Experiment gives bulk LaRu2Si2 (ThCr2Si2 type, I4/mmm) a band gap of 0 eV (a metal, no gap). With r2SCAN, we obtain for the (100) surface plane of LaRu2Si2 (space group I4/mmm) (8.4 Å film) a calculated band gap of 0.00 eV. Calculations on the (010) surface of GeSi4C (space group Cm) (7.2 Å film) with LDA (remark: doubtful: the gap is so narrow that the bands may be crossed or inverted) yield a calculated minimum direct band gap of 0.357 eV. With PBE, we obtain for Hf6ZrTiC2N6 (space group Pm) a volume per atom of 11.8 Å³ per atom. Calculations on Pt6SiGe2 (space group P-6) with PET-OMat-S (machine-learned potential) yield a polycrystalline shear modulus in the Voigt-Reuss-Hill approximation of 21.96 GPa, a Hill Young's modulus E_H of 63.28 GPa, a highest Γ-point phonon frequency of the simulation cell of 349.5 cm-1 and a Voigt-Reuss-Hill Poisson ratio ν_VRH of 0.441. With PBE+D3(BJ), we obtain for TaPt3S2Se6 (space group Pm) a cell parameter a of 8.229 Å, a b-axis lattice constant of 3.613 Å and a cell parameter along the c axis of 8.260 Å. With r2SCAN, we obtain for the (010) surface of WMo2 (space group Fmmm) (8.9 Å film) a surface energy per unit area of 3.17 J m⁻². With PBEsol, we obtain for the (11-20) surface plane of AlBN2 (space group P3m1) (5.7 Å film) a mean nearest-neighbour (NN) spacing of 1.548 Å, a distance between the top and bottom atomic planes of the slab of 4.666 Å and a minimum interatomic distance of 1.448 Å. Calculations on In4GaAs5 (space group Imm2) with LDA yield a ΔH_f of -0.22 eV/atom. Calculations on Sn4Ge4Te9S3 (space group P1) with optB88-vdW (remark: doubtful: it includes the strain energy of another functional's geometry) yield a ΔH_f of -0.20 eV/atom. With PET-MAD-S 1.6 (machine-learned potential), we obtain for In2GaPAs2 (space group Cm) a volume per atom of 25.6 Å³ per atom. With PBE, we obtain for a neutral O vacancy in rutile GeO2 (space group P42/mnm) (under -2% of biaxial strain in the (001) plane, 24-atom cell, Ge-rich) an energy of formation of 2.04 eV. With PBEsol, we obtain for the (11-20) surface plane of Cd2SSe (space group R-3m) (7.9 Å film) (remark: doubtful: it includes the strain energy of another functional's geometry) a surface energy per unit area of 0.68 J m⁻². Calculations on the (010) surface plane of Nb2AsP (space group Imm2) (6.8 Å film) with PET-MAD-S 1.6 (machine-learned potential) yield a surface energy per unit area of 2.49 J m⁻². In the lab, GaAl3O6 (alloy, R-3c) shows a band gap of 7.88 eV (film, XPS energy-loss onset). Calculations on Si substituting for Al (site 1 of 3) in GaAl3O6 (space group R3) (1 in 12) with PBEsol yield a calculated widest band gap in the vicinity of the Fermi level of 4.377 eV and a calculated energy gap between occupied and unoccupied states of 0.000 eV. Calculations on the (0001) surface plane of rh-diindium trioxide (9.8 Å film) with PBE+D3 (remark: doubtful: it includes the strain energy of another functional's geometry) yield a surface energy per unit area of 1.24 J m⁻². Calculations on a neutral missing aluminum atom (site 1 of 3) in TaNbAl6 (space group Cmmm) (32-atom cell, from the pure elements) with PBEsol yield an energy of formation of 2.28 eV. Calculations on SiGe (space group Cmc21) with r2SCAN yield a ρ_calc of 3.929 g/cm3, a mean nearest-neighbour (NN) spacing of 2.396 Å, an average nearest-neighbor distance around Si (CN = 4) of 2.400 Å and an average nearest-neighbor distance around Ge (CN = 4) of 2.400 Å. With GLLB-SC, we obtain for the (11-20) surface of GeSi3 (space group R3m) (7.8 Å film, hydrogen-capped) a calculated band gap of 1.89 eV. With HSE06@PBE, we obtain for a neutral aluminum-on-gallium antisite defect (next to 3 As and 1 P) in Ga2AlP2As (space group P3m1) (24-atom cell) a calculated widest band gap in the vicinity of the Fermi level of 1.985 eV and a calculated energy gap between occupied and unoccupied states of 1.985 eV. With rev-vdW-DF2, we obtain for a two-dimensional (2D) nanosheet of 3R-tungsten(IV) sulfide (3 layers) (remark: doubtful) an EA of 4.07 eV. Calculations on the (11-20) surface plane of Sn4C3Ge (space group P3m1) (9.4 Å film) with r2SCAN yield an EA of 4.49 eV. In the lab, bulk AlN (2H, P63mc) shows a band gap of 6.05 eV (direct). With MS2, we obtain for the (10-10) surface plane of layered hexagonal aluminium nitride (space group P63/mmc) (11.4 Å film) a calculated band gap of 2.15 eV. Calculations on CdSnS2 (space group R3m) with HSE06@PBE yield a calculated minimum direct band gap of 0.610 eV. Calculations on a two-dimensional (2D) nanosheet of Ti3SSe5 with PBE yield a calculated band gap of 0.57 eV. Measurements on bulk VO2 (monoclinic) find a band gap of 0.7 eV (semiconducting phase below 68 C). With r2SCAN, we obtain for the (100) surface plane of rutile vanadium(IV) oxide (4.5 Å film) a calculated band gap of 0.00 eV. With PBE, we obtain for the (110) surface plane of B2 YAu (space group Pm-3m) (12.7 Å film) a DOS near E_F (about ±0.2 eV) of 0.731 states/eV per atom. With PBEsol, we obtain for the (10-10) surface of Ti3CN2 (space group P-3m1) (7.8 Å film) a WF of 3.90 eV. With PET-OMat-S (machine-learned potential), we obtain for the (001) surface plane of TiMoSi4 (space group P2/c) (11.8 Å film) a surface energy per unit area of 1.85 J m⁻². With PW91, we obtain for Sc2AlCu (space group P4/mmm) (remark: doubtful: it includes the strain energy of another functional's geometry) a ΔH_mix relative to ScCu (Pm-3m) and ScAl (Pm-3m) of 24.10 meV per atom. As measured, Si (Fd-3m) has a smallest direct gap of 3.4 eV (300 K). Calculations on elemental silicon-I with PBEsol yield a calculated minimum direct band gap of 2.490 eV. With PBE+D3(BJ), we obtain for V2S2SeTe (space group P3m1) a cell parameter a of 3.243 Å and a cell parameter along the c axis of 12.26 Å. Calculations on the (010) surface of monoclinic ZrO2 (space group P21/c) (5.2 Å film) with PBE yield a mean nearest-neighbour (NN) spacing of 1.982 Å, a distance between the top and bottom atomic planes of the slab of 4.152 Å and a minimum interatomic distance of 1.937 Å.